α-GaAsO4: calculated and measured properties

Density. Calculations give 4.03 g/cm³ with HSE06 and 3.936 g/cm³ with PBE. Measurements give 4.2 g/cm³ (hexagonal, calculated from X-ray cell).

Lattice constant c. Calculations give 11.66 Å with PBE. In the lab it is 11.366 Å (293 K, diffraction).

Volume. Calculations give 14.62 Å³/atom with SevenNet-l3i5 (machine-learned potential), 14.6 Å³/atom with SevenNet-0 (machine-learned potential), 15.14 Å³/atom with MACE-MPA-0 (machine-learned potential), 14.64 Å³/atom with PBE, 14.31 Å³/atom with HSE06 and 13.28 Å³/atom with r²SCAN+rVV10. In the lab it is 13.61 Å³/atom (173 K, diffraction) and 13.63 Å³/atom (293 K, diffraction).